DFT results

| Formula | Symmetry | Case | Method | Remark | Result | experiment |
|---|---|---|---|---|---|---|
| orthorhombic K2PtSb2 | Cmcm, no. 63 | (100)-oriented surface, film thickness 6.9 Å | HSE06 | doubtful: the cells may differ in a second way, such as a distortion that only some of them made, so their differences needn't come from the stated change | calculated minimum direct band gap 1.561 eV | - |
| Co2NiSi3 | - | (11-20) thin film, approx. thickness: 8 Å, orientation: {110} (parent cubic basis), substitution: Pd for outermost Co | HSE03+SOC | - | DOS within ~0.2 eV of EF 0.252 states/eV per atom | - |
| tetragonal Sc4BBi2 | I4/mmm, no. 139 | - | HISS+SOC | - | calculated band gap Eg 0.0 eV | - |
| MoVS3Se | - | I substitutional on S (site 2 of 3) in a sheet, 8.33% I-doped | r2SCAN | doubtful | work function Φ 6.0 eV | - |
| cubic ZrNiCu4 | F-43m, no. 216 | - | PBEsol | - | DOS within ~0.4 eV of EF 0.488 states/eV per atom | - |
| trigonal SrRh2O6 | P-31m, no. 162 | neutral native O interstitial, 27 atoms per supercell | WC | - | DOS within ~0.4 eV of EF 0.650 states/eV per atom; spin polarization around the Fermi energy -1.03 %; total spin moment ms of the cell 8.038 μ_B; max. atomic spin moment ms 0.895 μ_B | - |
| tetragonal MgMn2Rh3 | P4/mmm, no. 123 | neutral Rh monovacancy (14-fold site), supercell size: 24 atoms, reference: pure elements | MACE-MPA-0 (machine-learned potential) | - | formation energy E_f 1.9 eV | - |
| tetragonal ZrPt5Zn4 | P4/mmm, no. 123 | (110)-oriented surface, film thickness 6.1 Å | LDA | doubtful: it includes the strain energy of another functional's geometry | surface formation energy 2.2 J m⁻² | - |
| tetragonal Hf5MoRu4 | P4/mmm, no. 123 | (101)-oriented surface, film thickness 12.6 Å | HSE06 | - | work function Φ 3.6 eV | - |
| monoclinic Rh3NiB2 | C2/m, no. 12 | - | r²SCAN+rVV10 | - | V/N 11 Å3/atom | - |
| trigonal CoRe2O8 | P-3, no. 147 | neutral O monovacancy (1-fold site), supercell size: 33 atoms, reference: pure elements | rev-vdW-DF2 | - | formation energy E_f 3.7 eV | - |
| tetragonal Ta4VMn5 | P4/mmm, no. 123 | (101)-oriented surface, film thickness 5.9 Å | r2SCAN | - | DOS within ~0.2 eV of EF 0.706 states/eV per atom | - |
| SrCdAsI | R-3m | - | PET-OMat-S+D3(BJ) (machine-learned potential) | without LO-TO splitting | maximum zone-center phonon frequency (no LO-TO splitting) 177 1/cm | - |
| Ta3W | - | (110) thin film, approximately 9 Å thick, with V on the outermost W sites | HISS | - | DOS within ~0.2 eV of EF 0.809 states/eV per atom | - |
| orthorhombic CaZrO3 | Pnma | - | r2SCAN | - | cell parameter a 5.770 angstrom; lattice parameter b 8.013 angstrom; lattice parameter c 5.579 angstrom | a = 5.761, b = 8.021, c = 5.594 Å (on the paper's own axes) |
| Ge6SnTe8 | R-3 | sheet, 2 layers | HSEsol | - | calculated minimum direct band gap 0.643 eV | - |
| monoclinic NaMgSO4F | C2/c, no. 15 | neutral O monovacancy (site 1 of 2), 32 atoms per supercell | HSE06 | - | calculated max. energy gap near EF 6.667 eV; calculated energy gap between occupied and unoccupied states 6.667 eV | - |
| MoW5Al8 | Cmmm | - | MS-PBEl | - | DOS within ~0.4 eV of EF 0.675 states/eV per atom | - |
| monoclinic HfZr3Pd4Ge4 | Cm, no. 8 | - | PET-OMAD-S (machine-learned potential) | - | isotropic shear modulus μ (Hill approximation) 58.28 GPa; isotropic Young's modulus in the Voigt–Reuss–Hill (VRH) scheme 153.6 GPa; Γ-point frequency of the computational cell's topmost phonon branch 242.7 1/cm; ZrPdGe–HfPdGe mixing energy (P63mc endmembers as reference) -1.319 meV/atom; VRH Poisson's ratio 0.318; longitudinal wave velocity of the polycrystalline aggregate 4.820 km s⁻¹ | - |
| Ruddlesden-Popper K3Ni2F7 | - | Se substitutional on F (site 3 of 3), site fraction 1/14 | r²SCAN+rVV10 | not the ground state | ΔE_sub 6.3 eV | - |
| trigonal Ga3BiSb2Se6Te3 | P31m, no. 157 | - | HSE06+D3(BJ) | - | calculated band gap Eg 0.0 eV | - |
| monoclinic Mo2ReS5Te | Cm, no. 8 | Sb substitutional on Te, site fraction 1/4 | HISS | - | DOS within ~0.4 eV of EF 0.123 states/eV per atom | - |
| Cs2Rb2K4PdPt3Te8 | P1 | - | HSE06 | - | hole effective mass (harmonic mean over directions) 0.567 m_0; CsRbK2Pt2Te4–CsRbK2Pd2Te4 mixing energy (C2 endmembers as reference) 0.881 meV/atom | - |
| TaW2SnS8 | - | Se substitutional on S (next to 3 W) in a sheet, site fraction 1/32 | r2SCAN | - | ΔE_sub 0.4 eV | - |